Computed values

We ran DFT (PBEsol) on orthorhombic intermetallic Ni₂AuIn₃ (Cccm) and found that its mean density of states in a window of roughly ±0.4 eV centred on EF is 0.448 states/eV per atom.

When tetragonal Sc₂O₂Se (I4/mmm) is calculated with DFT (PBE), the hole effective mass (harmonic mean over directions) is 0.490 m_0.

When orthorhombic W₂SO₉ (Cmmm) is calculated with DFT (PBE), the ΔHf is -1.4 eV per atom.

We ran DFT (PBEsol) on rhombohedral NaSbTe₂ (R3̄m) and found that its crystallographic density Dx is 5.367 g/cc, its mean nearest-neighbour distance is 3.101 Å, its lattice constant a is 4.356 Å, its lattice parameter c is 22.59 Å and its Na-site bond length averaged over the 6 nearest neighbours is 3.228 Å. In the lab, NaSbTe2 (cubic, Fm-3m) shows a density of 5.24 g/cm³ (calculated from lattice parameters; quenched, metastable).

We ran SCAN on trigonal Sn₃SSe₂ (P3̄m1) and found that its lowest optical-branch frequency at the BZ center (negative for an imaginary mode) is -88.67 1/cm.

We ran DFT-LDA on orthorhombic Pb₂Si₂CGe₃ (Cmm2) and found that its atomic volume is 22 Å³/atom.

When hexagonal scandium gallium aluminum oxide Sc₂GaAlO₆ (P6̄m2) ((0001) in-plane biaxial strain of -1%) is calculated with r2SCAN meta-GGA, the effective mass of electrons is 0.61 m_0.

We ran rev-vdW-DF2 on hexagonal NiBNP (P6̄m2) ((0001) in-plane biaxial strain of +2.4%) (remark: doubtful) and found that its Fermi-surface average of vF is 2.698 10⁵ m/s.

When MoWO5 (I4mm) (at 10 GPa) is calculated with PET-OMAD-S (machine-learned potential), the atomic volume is 16 Å³/atom.

When GaScN2 (P3m1) is calculated with DFT (PBEsol), the hole effective mass (harmonic mean over directions) is 0.651 m_0.

When triclinic Ge₂BiSbTe₅ (P1) (P1 configuration, 67% heteroatomic pairs) is calculated with DFT (PBE), the ΔHf is -0.1 eV per atom.

We ran DFT-LDA on trigonal indium gallium aluminum nitride InGaAlN₃ (P3m1) (remark: doubtful) and found that its hole effective mass (harmonic mean over directions) is 0.417 m_0.

When tetragonal Si₂CGe (P4̄m2) is calculated with PW91, the mean density of states in a window of roughly ±0.2 eV centred on EF is 0.198 states/eV per atom and the Fermi-surface average of vF is 4.792 10⁵ m/s.

When In4GaSb3As2 (Imm2) is calculated with PET-MAD-S 1.6 (machine-learned potential), the lowest optical-branch frequency at the BZ center (negative for an imaginary mode) is 40.62 1/cm.

We ran PET-OMat-S (machine-learned potential) on tetragonal hafnium cobalt nickel silicide HfCoNiSi₂ (I4̄m2) ((100) in-plane biaxial strain of -1.5%) and found that its atomic volume is 13 Å³/atom.

When HfZr2N3 (P2/m) (+1.5% biaxial strain in the (001) plane) is calculated with r2SCAN meta-GGA, the mean density of states in a window of roughly ±0.4 eV centred on EF is 0.316 states/eV per atom, the strain energy per atom is 7.704 meV/atom and the mean in-plane stress σ∥ (positive = tensile) is 6.686 GPa.

When tetragonal lead hafnium tin oxide Pb₂HfSnO₆ (P4mm) is calculated with DFT-LDA, the hole effective mass (harmonic mean over directions) is 1.013 m_0.

When Ni6MgAlC2 (P4/mmm) (+3% biaxial strain in the (001) plane) is calculated with PET-OMAD-S (machine-learned potential), the atomic volume is 11 Å³/atom.

When monoclinic Cd₂Mg₃Se₂Te₃ (Cm) is calculated with SevenNet-l3i5 (machine-learned potential), the lowest optical-branch frequency at the BZ center (negative for an imaginary mode) is 33.22 1/cm.

When orthorhombic Li₃PO₄ (Pnma) is calculated with DFT-LDA, the atomic volume is 9 Å³/atom. In the lab, Li3PO4 (Pnma) shows a volume of 9.93 Å³/atom (diffraction).

When K2MnSn2O6 (C2221) is calculated with PBE+U, the lattice constant a is 6.830 Å, the lattice parameter b is 10.91 Å and the lattice parameter c is 11.61 Å.

We ran optB88-vdW on trigonal Zr₄Al₂CO (P3̄1m) and found that its mean density of states in a window of roughly ±0.4 eV centred on EF is 0.400 states/eV per atom.

When tetragonal gold iodide AuI (P4₂/ncm) ((001) in-plane biaxial strain of +4.5%) is calculated with PBE+D3(BJ), the calculated Eg is 1.7 eV.

When ZrMoN2 (P-3m1) (+3% biaxial strain in the (11-20) plane, other dimensions held) is calculated with r²SCAN+rVV10 (remark: doubtful), the Fermi-surface average of vF is 3.329 10⁵ m/s.